Calculated properties

At the HSE06@PBE level, the (010) surface of SnSiO4 [Cmmm] (12.9 Å film) shows an IP of 8.60 eV.
At the HSE06@PBE level, the LaYO3(11-20) surface [P3m1] (thickness t = 7.6 Å) shows an IP of 5.39 eV.
At the DFT-PBEsol level, the TiO2(001) surface [Pnma] (thickness t = 13.5 Å) shows an IP of 6.65 eV. Measurements on TiO2 (P42/mnm) find an ionisation energy of 7.36 eV (single crystal, (001) face, photoelectron spectroscopy).
According to vdW-DF-cx, the ordered Ge0.5Si0.5O2(110) surface [C222_1] (thickness t = 5.0 Å) has an IP of 8.42 eV.
According to PBE0@PBE, a nanosheet of SnSeO4 has an IP of 8.96 eV.
According to DFT-HSE06, the CdHgSTe(11-20) surface [P3m1] (thickness t = 8.7 Å) has an IP of 5.98 eV.
At the DFT (LDA) level, the ordered HgS0.5Te0.5(11-20) surface [R3m] (thickness t = 4.4 Å) shows an IP of 5.51 eV.
At the LAK level, the ZrSiC2(11-20) surface [R3m] (thickness t = 9.9 Å) shows an IP of 3.77 eV.
At the PBE+D3(BJ) level, a nanosheet of BiSbSe3 [R3m] (2-layer-thick film) (remark: doubtful) shows an IP of 5.42 eV.
According to DFT-PBE, the CaSO4(110) surface [F-43m] (thickness t = 6.0 Å) has an IP of 7.40 eV.
According to DFT-PBE, the antifluorite K2S(111) surface (thickness t = 17.2 Å) has an IP of 3.20 eV.
According to DFT-r2SCAN, the (10-10) surface of w-BN [P63mc] (19.9 Å film) has an IP of 6.62 eV.
According to HSE06@PBE, the B1 PbTe(001) surface (thickness t = 19.3 Å) has an IP of 4.83 eV. As measured, PbTe (Fm-3m) has an ionisation energy of 5 eV (photoemission threshold).
According to DFT-PBEsol, the (110) surface of stishovite (SiO2) [P42/mnm] (11.9 Å film) has an IP of 7.98 eV. As measured, SiO2 (amorphous) has an ionisation energy of 9.4 eV.
At the DFT-PBE level, the NaBiF4(11-20) surface [R-3m] (thickness t = 8.0 Å) shows an IP of 6.40 eV.
According to rev-vdW-DF2, a nanosheet of SnPtSe4 [P2/c] (thickness 1 layer) has an IP of 6.08 eV.
According to DFT-r2SCAN, a nanosheet of ordered Hf0.5Zr0.5S2 [P2/m] (2-layer-thick film) has an IP of 6.67 eV.
According to HSE06@PBE, a nanosheet of ordered InSe0.5S0.5 [Cm] (2-layer-thick film) (remark: doubtful) has an IP of 6.19 eV.
According to DFT-PBEsol, the alpha-LiGaO2(11-20) surface (thickness t = 7.3 Å) has an IP of 5.84 eV.
According to DFT-r2SCAN, the ordered Mg0.5Zn0.5O(010) surface [C2/m] (thickness t = 7.5 Å) has an IP of 4.91 eV.
At the rev-vdW-DF2 level, a sheet of Sn2SSe [Pmc21] (3 layers) (remark: doubtful) shows an IP of 4.64 eV.
At the DFT (LDA) level, a sheet of Pt2SSe3 [Cm] (1 layer) (remark: doubtful) shows an IP of 6.17 eV.
At the DFT-PBE level, a nanosheet of WSeS [C2/m] (2-layer-thick film) shows an IP of 5.07 eV.
According to PBEsol+D3(BJ), a nanosheet of Bi3SbTe6 [Pm] (2-layer-thick film) (remark: doubtful) has an IP of 5.07 eV.
According to DFT-r2SCAN, the Na2PbO2(010) surface [P2_12_12_1] (thickness t = 6.8 Å) has an IP of 3.83 eV.
According to DFT-PBE, the ordered Ga0.5Al0.5N(11-20) surface [P3m1] (thickness t = 6.3 Å) has an IP of 5.83 eV.
At the optB88-vdW level, a nanosheet of monoclinic GaTe [C2/m] (thickness 1 layer) shows an IP of 4.61 eV. Measurements on GaTe (C2/m) find an ionisation energy of 4.95 eV.
According to DFT-PBEsol, a nanosheet of SnSb2Te4 (biaxially strained in-plane by +1%) has an IP of 4.95 eV.
At the DFT-PBE level, a nanosheet of ordered PbSe0.5S0.5 shows an IP of 4.49 eV.
At the HSE06@PBE level, a slab model of the (11-20) surface of ordered Mg0.5Cd0.5S (thickness ≈ 8 Å, indexed as {110} in the underlying cubic cell, Se substituted for the outermost S) shows an IP of 6.59 eV.
According to HSE06@PBE, the Na2S(001) surface [Pnma] (thickness t = 8.3 Å) has an IP of 4.53 eV.
According to DFT-r2SCAN, a (110) film of CaTe (about 9 Å thick) has an IP of 4.62 eV.